Computed values

When orthorhombic Ge1 Ni4 Si1 (Pmc2_1) is calculated with DFT (LDA) (remark: doubtful: it includes the strain energy of another functional's geometry), the enthalpy of formation is -0.49 eV atom⁻¹. We ran DFT (PBEsol) on orthorhombic O6 Pb2 Sn1 Zr1 (Pmm2) and found that its volume per atom is 14.0 Å³/atom. We ran LAK on VPt3Se8 (P-3m1) (+2% uniaxial strain along [1-100]) and found that its DOS near E_F (about ±0.4 eV) is 0.351 states/eV per atom, its spin polarisation of the electronic states near the Fermi level is 43.78 % and its maximum spin magnetic moment on a single atom is 1.874 Bohr magnetons. When hexagonal In1 Te1 (P6_3/mmc) ((0001) in-plane biaxial strain of -3.6%) is calculated with PBEsol+D3(BJ), the volume per atom is 31.5 Å³/atom. Experiment gives unstrained In1 Te1 (Fm-3m) a volume of 29.22 Å³/atom (diffraction).